formula	space group	system	functional	remark	top zone-centre optical mode [cm⁻¹]	expt.
GeSnO4	Cmmm, orthorhombic	under uniaxial strain of +1.5% in the [010] direction	GGA-PBEsol	without LO-TO splitting	758	-
Ge5Si9	R3m	-	PET-MAD-S 1.6 (machine-learned potential)	without LO-TO splitting	492	-
BeHgZn2S4	P3m1	-	GGA-PBE	without LO-TO splitting	579	-
hunchunite (Au2Pb)	-	(001) in-plane biaxial strain of +0.8%	PET-OMAD-S (machine-learned potential)	without LO-TO splitting	176	-
6H-SiC	P63mc	-	GGA-PBE	without LO-TO splitting	921	SiC (3C (zinc blende), F-43m): highest zone-centre phonon 797.5 cm⁻¹ (292 K, FTIR reflectance)
NiSi2	Fm-3m	-0.75% uniaxial strain along [110]	MACE-MPA-0 (machine-learned potential)	without LO-TO splitting	275	-
KNaGa2Te4	I422	-1% uniaxial strain along [110]	MACE-MPA-0 (machine-learned potential)	without LO-TO splitting	208	-
CdMg4O5	I-4m2	-1.6% biaxial strain in the (001) plane	GGA-PBEsol	without LO-TO splitting	655	-